Crystal  Space group  Method  Result  experimental value
Pd$_{3}$Te$_{2}$Se$_{2}$  Cm, no. 8  r²SCAN  crystallographic density D$_{x}$ 8.034 g/cm^3; average nearest-neighbor distance 2.631 Å; a-axis lattice constant 12.96 Å; unit cell dimension b 4.020 Å; unit-cell parameter c 6.722 Å; lattice parameter β (conventional cell) 120.2 degrees  -
LaB$_{2}$C$_{2}$  P4/mbm, no. 127  r²SCAN  crystallographic density D$_{x}$ 5.281 g/cm^3; average nearest-neighbor distance 1.796 Å; a-axis lattice constant 5.393 Å; unit-cell parameter c 3.990 Å; mean La–neighbor distance (16 nearest neighbors) 2.866 Å  a = 5.402, c = 3.959 Å (diffraction)
In$_{4}$Ir$_{4}$CaSr  Cmmm, no. 65  GGA-PBEsol  crystallographic density D$_{x}$ 10.42 g/cm^3; average nearest-neighbor distance 2.713 Å; a-axis lattice constant 6.259 Å; unit cell dimension b 11.01 Å; unit-cell parameter c 6.271 Å; mean Sr–neighbor distance (16 nearest neighbors) 3.447 Å  -
PbZnCd2SSe3  Pm  HSE  crystallographic density D$_{x}$ 5.631 g/cm^3; average nearest-neighbor distance 2.562 Å; a-axis lattice constant 6.296 Å; unit cell dimension b 4.232 Å; unit-cell parameter c 8.527 Å; lattice parameter β (conventional cell) 95.93 degrees  -